r2SCAN+D3(BJ) run on CO2 [R-3c], at 1 GPa (remark: doubtful) finished: cell volume per atom = 12.8 A^3/atom; vs measured: CO2 (Pa-3) at ambient pressure: volume 14.82 Å³/atom (150 K, diffraction)
PET-MAD-S 1.6 (machine-learned potential) run on Fr4CuBr3 [Cmmm] finished: cell volume per atom = 48.9 A^3/atom
r2SCAN run on LaNiSi [Fdd2] finished: cell volume per atom = 20.4 A^3/atom
LDA run on In4AsSb3 [Pmm2], +2% biaxial strain in the (001) plane finished: cell volume per atom = 32.7 A^3/atom
PBEsol run on V5Cu [Cmmm] finished: cell volume per atom = 12.7 A^3/atom
r2SCAN run on BaAu3Si [I4mm] finished: cell volume per atom = 22.6 A^3/atom
PBEsol run on PtIn2 [Fm-3m], +2.25% uniaxial strain along [110] finished: cell volume per atom = 21.7 A^3/atom; vs measured: unstrained PtIn2 (Fm-3m): volume 21.37 Å³/atom (diffraction)
r2SCAN run on Sc3Al2N5 [C2/m] finished: cell volume per atom = 10.2 A^3/atom
LDA run on CaCdSi [P63/mmc] finished: cell volume per atom = 21.8 A^3/atom
r2SCAN run on ScO2 [P-1] finished: cell volume per atom = 10.9 A^3/atom
r2SCAN run on La3SnO2 [Fmmm] finished: cell volume per atom = 23.8 A^3/atom
r2SCAN+D3(BJ) run on Ge2STe3 [Cm], -0.8% biaxial strain in the (001) plane finished: cell volume per atom = 33.2 A^3/atom